First-principles data

When TiNbGe (space group P4/nmm) is calculated with r²SCAN, the DOS within ~0.2 eV of E_F is 0.590 states/eV per atom, the polarization-averaged intraband plasma energy is 4.166 eV, the unscreened plasma energy in the basal plane is 4.676 eV, the mean ρ_0 × λ over crystal directions is 12.81 10⁻¹⁶ Ω m², the in-plane ρ_0 × λ (⊥ c) is 10.24 10⁻¹⁶ Ω m² and the total energy with respect to the P-62m structure is 71.45 meV/atom.
We ran PBEsol on Al2BInSb4 (space group No. 160) and found that its DOS within ~0.2 eV of E_F is 0.071 states/eV per atom, its G_Hill is 27.07 GPa, its modulus of elasticity (Hill average) is 69.83 GPa, its elastic stiffness c11 is 88.56 GPa, its elastic stiffness c12 is 37.47 GPa and its elastic stiffness c13 is 32.63 GPa.
When ThCr2Si2-type Co2LaP2 (at 2 gigapascals) is calculated with PBEsol, the DOS within ~0.2 eV of E_F is 0.762 states/eV per atom, the degree of spin polarisation around E_F is 33.18 % and the maximum local spin moment is 0.289 Bohr magnetons. When Co2LaP2 (I4/mmm) at ambient pressure is measured, the ordered moment is 0.46 μB (single crystal, for Co, 2 K, spontaneous magnetisation per Co).
When Al5CuTi2 (space group No. 123) is calculated with r²SCAN, the DOS within ~0.2 eV of E_F is 0.866 states/eV per atom.
We ran LDA on AuCuY2 (space group No. 225) (at the lattice parameters of Y2CuGa) and found that its DOS within ~0.2 eV of E_F is 0.557 states/eV per atom and its mean magnitude of the group velocity on the Fermi surface is 4.319 10⁵ m/s.
We ran AM05 on InLaScZn (space group No. 216) and found that its DOS within ~0.2 eV of E_F is 0.897 states/eV per atom and its mean magnitude of the group velocity on the Fermi surface is 2.728 10⁵ m/s.
We ran PBEsol on CaGeHPt (space group No. 129) and found that its DOS within ~0.2 eV of E_F is 0.431 states/eV per atom, its elastic stiffness c11 is 106.0 GPa, its elastic stiffness c12 is 16.76 GPa, its elastic stiffness c13 is 40.62 GPa, its elastic stiffness c33 is 87.34 GPa and its elastic stiffness c44 is 51.76 GPa.
We ran LDA (VWN) on Fe2Pd (space group No. 65) and found that its DOS within ~0.2 eV of E_F is 1.062 states/eV per atom, its degree of spin polarisation around E_F is -63.67 % and its maximum local spin moment is 2.702 Bohr magnetons.
When AsBi3NbTa3 (space group No. 8) is calculated with LDA, the DOS within ~0.2 eV of E_F is 0.352 states/eV per atom.
We ran r²SCAN on Cu3SbS4 (space group P-43m) (+1.2% uniaxial strain along [111]) and found that its DOS within ~0.2 eV of E_F is 0.232 states/eV per atom, its energy difference ΔE with respect to the unstrained lattice is 0.804 meV/atom and its stress along the uniaxial loading direction (positive for tension) is 1.132 GPa.
When CaCu2Pd (space group No. 160) is calculated with HISS, the DOS within ~0.2 eV of E_F is 0.292 states/eV per atom and the mean magnitude of the group velocity on the Fermi surface is 9.293 10⁵ m/s.
When O5Ti4 (space group No. 87) is calculated with TM, the DOS within ~0.2 eV of E_F is 0.463 states/eV per atom.
When Pd6ScZr (space group No. 123) is calculated with optB86b-vdW, the DOS within ~0.2 eV of E_F is 0.331 states/eV per atom.
We ran r²SCAN on AuCa2Co3 (space group No. 166) (+2% biaxial strain in (10-10), no Poisson relaxation) and found that its DOS within ~0.2 eV of E_F is 0.577 states/eV per atom, its degree of spin polarisation around E_F is -55.36 %, its maximum local spin moment is 1.728 Bohr magnetons, its energy difference ΔE with respect to the unstrained lattice is 7.593 meV/atom and its average of the two in-plane principal stresses (tension taken as positive) is 3.310 GPa.
When FeMnMo2 (space group No. 216) is calculated with AM05, the DOS within ~0.2 eV of E_F is 0.996 states/eV per atom, the mean magnitude of the group velocity on the Fermi surface is 2.628 10⁵ m/s, the degree of spin polarisation around E_F is 43.83 % and the maximum local spin moment is 1.822 Bohr magnetons.
We ran WC on Si3Ti2V (space group No. 38) (ε_biax = -1.6% in the (100) plane) and found that its DOS within ~0.2 eV of E_F is 0.610 states/eV per atom.
We ran PBEsol+SOC on CrNb2Ti (space group No. 123) and found that its DOS within ~0.2 eV of E_F is 1.522 states/eV per atom.
We ran SOGGA11 on CoGePd5Si2 (space group No. 38) and found that its DOS within ~0.2 eV of E_F is 0.496 states/eV per atom.
When HfSiTi (space group No. 129) is calculated with LDA, the DOS within ~0.2 eV of E_F is 0.799 states/eV per atom.
We ran optPBE-vdW on S3Sn2Te (space group No. 6) (at the lattice parameters of W2S3Te) and found that its DOS within ~0.2 eV of E_F is 0.416 states/eV per atom.
When Co2RuSi3 (space group No. 123) is calculated with LDA, the DOS within ~0.2 eV of E_F is 0.488 states/eV per atom.
When zinc blende CoN (at 6 gigapascals) is calculated with WC, the DOS within ~0.2 eV of E_F is 0.704 states/eV per atom and the mean magnitude of the group velocity on the Fermi surface is 5.051 10⁵ m/s.
We ran LDA on FeIn (space group No. 221) and found that its DOS within ~0.2 eV of E_F is 1.404 states/eV per atom, its mean magnitude of the group velocity on the Fermi surface is 2.759 10⁵ m/s, its degree of spin polarisation around E_F is -58.27 % and its maximum local spin moment is 1.677 Bohr magnetons.
We ran revTPSS on Cu3Pt (space group No. 25) and found that its DOS within ~0.2 eV of E_F is 0.325 states/eV per atom and its mean magnitude of the group velocity on the Fermi surface is 6.481 10⁵ m/s.
When AuNNbZr2 (space group No. 123) is calculated with AM05, the DOS within ~0.2 eV of E_F is 0.596 states/eV per atom.
We ran AM05 on As4SbY5 (space group No. 71) and found that its DOS within ~0.2 eV of E_F is 0.130 states/eV per atom.
When AgW2 (space group No. 69) is calculated with LDA, the DOS within ~0.2 eV of E_F is 0.682 states/eV per atom and the mean magnitude of the group velocity on the Fermi surface is 5.343 10⁵ m/s.
We ran r²SCAN on CCrNTi (space group No. 160) (at 7.5 gigapascals) and found that its DOS within ~0.2 eV of E_F is 0.375 states/eV per atom, its mean magnitude of the group velocity on the Fermi surface is 3.772 10⁵ m/s, its degree of spin polarisation around E_F is 51.10 % and its maximum local spin moment is 2.277 Bohr magnetons.
When antiperovskite Mn3NPt (at the lattice parameters of Mn3CuN) is calculated with PBEsol, the DOS within ~0.2 eV of E_F is 1.152 states/eV per atom and the maximum local spin moment is 0.000 Bohr magnetons.
When Ge2Mo3SiTi3 (space group No. 189) (+2% axial strain in the [0001] direction) is calculated with AM05, the DOS within ~0.2 eV of E_F is 0.895 states/eV per atom, the energy difference ΔE with respect to the unstrained lattice is 3.814 meV/atom and the stress along the uniaxial loading direction (positive for tension) is 3.945 GPa.
When AuCl6Zr (space group No. 2) (ε_biax = -2% in the (010) plane) is calculated with r²SCAN+D3(BJ), the DOS within ~0.2 eV of E_F is 0.567 states/eV per atom, the energy difference ΔE with respect to the unstrained lattice is 4.743 meV/atom and the average of the two in-plane principal stresses (tension taken as positive) is -1.546 GPa.
When AsCZr2 (space group No. 194) (at the lattice parameters of Ti2CAs) is calculated with LAK, the DOS within ~0.2 eV of E_F is 0.513 states/eV per atom.